DFT results

HSE06@PBE run on Janus SnSSe [P3m1], 2D sheet, 2L (remark: doubtful) finished: electron affinity = 5.38 eV
MACE-MPA-0 (machine-learned potential) run on CoFeSi4 [R-3m] finished: elastic constant C44 = 42.10 GPa, Poisson's ratio (Hill average) = 0.384, longitudinal speed of sound in a polycrystal = 6.705 km/s, transverse speed of sound in a polycrystal = 2.908 km/s, elastic Debye temperature = 415.9 K
DFT (PBE) run on ScAlO3 [R3c] finished: volume = 10.0 Å³ per atom [experiment: ScAlO3 (Pnma): volume 9.30 Å³/atom (293 K, diffraction)]
DFT (PBEsol) run on InBi2SbTe6, Sb_{Bi}^0 (site 1 of 2) in a sheet, 20-atom host supercell finished: height between the outermost atoms = 7.319 Å, mean outward shift of the defect site's first shell of neighbours = -0.052 Å, largest shift of a host atom = 0.079 Å
DFT (PBE) run on alpha-LiAlO2 [R-3m], neutral Al vacancy, 28-atom cell finished: net spin moment of the cell = 3 μB, largest spin moment on one atom = 0.381 μB
GFN1-xTB (tight binding) run on Al3P2As [Cm] finished: volume = 21.4 Å³ per atom
WC run on (11-20)-oriented Al2PSb surface [R3m], d_slab = 4.1 Å finished: calculated band gap = 1.83 eV
DFT (r2SCAN) run on Ge2Sb2Te5 [Cm], (010) surface, 6.0 Å film finished: surface energy = 0.10 J/m²
HSE06@PBE run on AgNaN2O4 [Cm], C_{N} (site 2 of 2), 25% C doping (remark: doubtful) finished: calculated widest gap near the Fermi level = 2.007 eV
PBEsol+D3(BJ) run on cesium tin(IV) iodide double perovskite finished: volume = 38.5 Å³ per atom [experiment: volume 43.67 Å³/atom (293 K, diffraction)]
DFT (LDA) run on (11-20)-oriented CuAl surface [R-3m], d_slab = 6.9 Å finished: density of states within about 0.2 eV of the Fermi level = 0.346 states/eV per atom
DFT (PBEsol) run on β-CuPd, Co_{Cu}, 1 in every 16 substituted finished: density of states within about 0.4 eV of the Fermi level = 0.737 states/eV per atom, spin polarisation near the Fermi level = -22.60 %, net spin moment of the cell = 3.683 μB, largest spin moment on one atom = 2.268 μB
DFT (PBEsol) run on In2Au2CuAg3 [Pmm2] (remark: doubtful) finished: lattice constant b = 9.170 Å, lattice constant c = 5.122 Å, mean distance from Cu to its 10 nearest neighbours = 2.828 Å
SCAN run on ZrHf5N6 [P2/m] finished: density of states within about 0.4 eV of the Fermi level = 0.290 states/eV per atom
DFT (PBEsol) run on Ga8PAs6Sb [Pmm2], Sb_{As}^0 (site 2 of 3), 32-atom simulation cell, with respect to the elemental phases finished: defect formation energy = 0.68 eV
AM05 run on (010)-oriented NbLaBa2O6 surface [C2/m], d_slab = 12.3 Å (remark: doubtful: it includes the strain energy of another functional's geometry) finished: surface energy = 0.97 J/m²
RPBE run on LaAlO3 (lanthanum aluminate) [I4/mcm], O_{i}^0, 40-atom simulation cell, with respect to the elemental phases (remark: doubtful: it includes the strain energy of another functional's geometry) finished: defect formation energy = 3.23 eV
DFT (PBEsol) run on cubic zinc telluride, P_{Te}, 1 in every 16 substituted finished: substitution energy = 0.92 eV
rev-vdW-DF2 run on SnPb3O4 [Pmm2] finished: energy of formation = -1.31 eV per atom
DFT (PBE) run on spinel iron chromium sulfide, V_{S}^0, 28-atom host supercell finished: density of states within about 0.4 eV of the Fermi level = 0.501 states/eV per atom, spin polarisation near the Fermi level = 92.49 %, net spin moment of the cell = 9.999 μB, largest spin moment on one atom = 3.020 μB
DFT (PBE) run on (11-20)-oriented GaInPAs surface [R3m], d_slab = 4.1 Å finished: surface energy = 0.40 J/m²
WC run on (11-20)-oriented Pb2STe surface [R-3m], d_slab = 8.7 Å finished: calculated band gap = 1.01 eV
DFT (PBE) run on Sn2CGe [P3m1] finished: density of states within about 0.2 eV of the Fermi level = 0.214 states/eV per atom, mean Fermi velocity = 3.944 10⁵ m/s
DFT (PBE) run on Cu2SrO2 [Fddd], Ag_{Sr}, 1 in every 6 substituted finished: substitution energy = 5.10 eV